Task: estimate the DFT (r2SCAN) result for LaAlN2 (space group Pna21, orthorhombic).
Answer: volume 15.0 Å³/atom

Task: estimate the r²SCAN+rVV10 result for the (10-10) Tl2W3Te7I6 surface (space group P31m, trigonal).
Answer: surface energy 0.12 J/m2

Measurements on LiBO2 (P21/c) find an optical gap of 7.56 eV (vacuum-UV transmission cutoff).
Task: estimate the GW (G0W0 from r²SCAN) result for LiBO2 (space group Pna21, orthorhombic).
Answer: theoretical band gap 11.60 eV

Q: What does r²SCAN+rVV10 give for PbHg3Ti4O12 (space group R-3, rhombohedral)?
A: The energy of formation is -2.28 eV/atom.

Task: estimate the r²SCAN+U result for TiWO5 (space group P4/n, tetragonal).
Answer: shear modulus 36 GPa and Young's modulus 82 GPa

Task: estimate the Boltzmann equation in PET-OMat, on a structure that the potential relaxed and DFT didn't result for AlMoO3 (space group P63/mmc) (temperature: 300).
Answer: mean width of the phonons, as a share of their frequency, at 300 K by the Boltzmann equation in a learned potential 0.53 %, share of the lattice thermal conductivity that is tunnelling between modes at 300 K by the Boltzmann equation in a learned potential 0.33 %, share of the heat-carrying phonons' scattering that is by four-phonon collisions at 300 K by the Boltzmann equation in a learned potential 2.3 % and free path beyond which half of the heat is carried at 300 K by the Boltzmann equation in a learned potential 119.4 nm

Task: estimate the r²SCAN+rVV10 result for Tl2SrTiS4 (space group P21212).
Answer: volume 26.6 Å³/atom

Task: estimate the DFT (r2SCAN) result for Ba2HfTaO6 (space group Fm-3m, cubic).
Answer: root-mean-square Fermi velocity 5.69 10⁵ m/s, plasma frequency along a 3.59 eV, plasma frequency along b 3.59 eV and plasma frequency along c 3.59 eV